Simulation summary

* CrTi2HfC4 in C2/m, no. 12: MACE-MPA-0 (machine-learned potential) heat of formation -0.6 eV/atom
* Sc2B3N5 in I-4m2, no. 119: HSE06 theoretical band gap 1.2 eV
* NiCo2Zr3Si3 in P3m1, no. 156: PBEsol mean density of states in a window of roughly ±0.2 eV centred on EF 0.406 states/eV per atom
* In2CuAg2 in C2/m, no. 12: PBEsol density ρ 9.534 g cm⁻³, mean nearest-neighbor separation 2.824 angstrom, cell length a 4.262 angstrom, unit cell dimension b 4.241 angstrom, unit cell dimension c 10.01 angstrom, angle between the a and c axes of the conventional cell 101.6 °
* InHgPdPt in Pmmm, no. 47, pressurized to 16 GPa: SCAN+rVV10 mean density of states in a window of roughly ±0.2 eV centred on EF 0.391 states/eV per atom, Fermi-surface average of vF 7.268 10⁵ m/s
* Bi2HgSn2 in I4/mmm, no. 139: OFR2 (remark: doubtful: it includes the strain energy of another functional's geometry) heat of formation 0.2 eV/atom
* MoWO6, sheet, -0.8% equibiaxial in-plane strain: GLLB-SC hole effective mass mh* harmonically averaged over directions 1.256 mₑ
* Al5N2PAs2 in R3m, no. 160: PET-MAD-S 1.6 (machine-learned potential) (remark: without LO-TO splitting) highest phonon wavenumber at q = 0 (without LO–TO splitting) 742 1/cm
* Pd3V in P63/mmc, no. 194: LDA mean density of states in a window of roughly ±0.2 eV centred on EF 0.934 states/eV per atom, G_VRH 76.80 GPa, isotropic Young's modulus in the Voigt–Reuss–Hill (VRH) scheme 207.7 GPa, maximum local spin moment 0.811 μB, Hill-averaged Poisson ratio 0.352, longitudinal wave velocity of the polycrystalline aggregate 5.476 km/s; vs observed: Pd3V (I4/mmm): shear modulus = 75.5 GPa (ultrasonic sound velocities at 10 MHz), longitudinal speed of sound = 5.14 km/s (by ultrasonic measurement, on a polycrystal)
* MnV11 in Immm, no. 71: AM05 mean density of states in a window of roughly ±0.4 eV centred on EF 1.447 states/eV per atom
* BiInSb2S3Te3 in Cm, no. 8, Cm-ordered, unlike-pair fraction 100%: vdW-DF3-opt1 (remark: doubtful: it includes the strain energy of another functional's geometry) heat of formation -0.3 eV/atom
* Fr2PdF5 in P4/mmm, -1% biaxial strain in the (001) plane: r2SCAN cell volume per atom 23 Å^3/atom